{"formula": "trigonal RbFeS2O8", "sg": "No. 147", "case": "neutral native iron interstitial (Fe_i), 36-atom cell", "xc": "r2SCAN", "remark": "not the ground state; doubtful: the run may have ended in a false, metastable or unconverged electronic or spin state", "theoretical ε(lowest unoccupied) − ε(highest occupied) [eV]": 0.048}
{"formula": "Sr8Te5Se", "sg": "C2/m", "xc": "HSE06", "theoretical bandgap energy [eV]": 0.0}
{"formula": "tetragonal Au3Cu2", "sg": "No. 139", "case": "iron substituting for copper (Fe_Cu), 1 in 10", "xc": "r2SCAN", "ΔE_sub [eV]": 0.6}
{"formula": "NaMgSb", "sg": "P4/nmm", "xc": "r2SCAN", "lattice parameter a [Å]": 4.641, "lattice constant c [Å]": 7.630, "theoretical density [g/cm^3]": 3.417, "mean NN distance [Å]": 2.989, "closest atom–atom distance [Å]": 2.890, "observed": "a = 4.653 Å"}
{"formula": "C54 RuAl2", "case": "gallium substituting for aluminum (Ga_Al), 1 in 32", "xc": "r2SCAN", "ΔE_sub [eV]": 0.5}
{"formula": "orthorhombic Fe5CoAl6", "sg": "No. 65", "xc": "PBEsol", "electronic density of states near the Fermi level (within about 0.4 eV) [states/eV per atom]": 1.038, "spin polarization P close to the Fermi level [%]": -50.80, "maximum local spin moment [μ_B]": 0.880}
{"formula": "Sc2ZrNiAu2Al3", "case": "(010) slab, about 12 Å thick ({10-10} on the underlying hexagonal axes), with Cu for the outermost Au", "xc": "HSE12s", "theoretical bandgap energy [eV]": 0.0}
{"formula": "MgAuZn2", "sg": "I-4m2", "xc": "PET-MAD-S 1.6 (machine-learned potential)", "volume per atom [Å³ per atom]": 16}